1. AgBiO3 (space group C2/m): optB88-vdW volume 15.6 A^3/atom [experimental value: AgBiO3 (R-3): volume 14.81 Å³/atom (diffraction)]
2. RhSr₂ (space group Fm3̄m): MS2 (remark: doubtful: it includes the strain energy of another functional's geometry) formation energy per atom 0.04 eV/atom
3. SO2 (space group P212121), at 8 GPa: vdW-DF-C09 calculated smallest valence-to-conduction band gap at the same k-point 2.143 eV
4. Br₂I₄InK₂Sc (space group P1̄): DFT-LDA directionally averaged hole effective mass (harmonic mean) 0.682 m_e
5. Ca2Pd4SiGeP2 (space group Amm2): HSE06 hybrid DFT near-Fermi-level density of states (DOS, window half-width ≈ 0.2 eV) 0.308 states/eV per atom
6. BeMg3S2Te2 (space group R3m): r2SCAN meta-GGA formation energy per atom -1.17 eV/atom
7. ordered MgSn₀.₅Ge₀.₅As₂ (space group I4̄): HSE06 hybrid DFT formation energy per atom -0.37 eV/atom
8. Li3NbO4 (space group I4/mmm), -0.75% biaxial strain in the (110) plane: HSE06 hybrid DFT calculated smallest valence-to-conduction band gap at the same k-point 2.728 eV, strain-induced change in total energy 0.761 meV/atom, mean biaxial stress (tension positive) -1.850 GPa
9. BeP₄SiSnZn (space group I4̄): r2SCAN meta-GGA formation energy per atom -0.32 eV/atom
10. NbAu (space group Pmma), on the lattice of NbPt: DFT (PBEsol) (remark: doubtful) ⟨vF⟩ 4.330 10⁵ m/s
11. CN₄Ta₄V (space group P3m1): MACE-MPA-0 (machine-learned potential) (remark: without LO-TO splitting) highest optical phonon frequency at Γ 488 cm-1
12. SeTeTi (space group P3m1): mBEEF near-Fermi-level density of states (DOS, window half-width ≈ 0.2 eV) 0.360 states/eV per atom, ⟨vF⟩ 3.324 10⁵ m/s
13. CuMoRh₂ (space group I4/mmm): r2SCAN+SOC volume 13.6 A^3/atom
14. IrRu₃ (space group Imm2): r2SCAN meta-GGA volume 13.7 A^3/atom
15. Pd₇Zn (space group Fm3̄m), in the Au₇Zn lattice: HSE06 hybrid DFT calculated band-gap energy 0.00 eV
16. Au₂B (space group P6₃/mmc): SevenNet-0 (machine-learned potential) (remark: doubtful: it relaxed to a cell whose proportions differ from the given one's by over 8%) volume 15.4 A^3/atom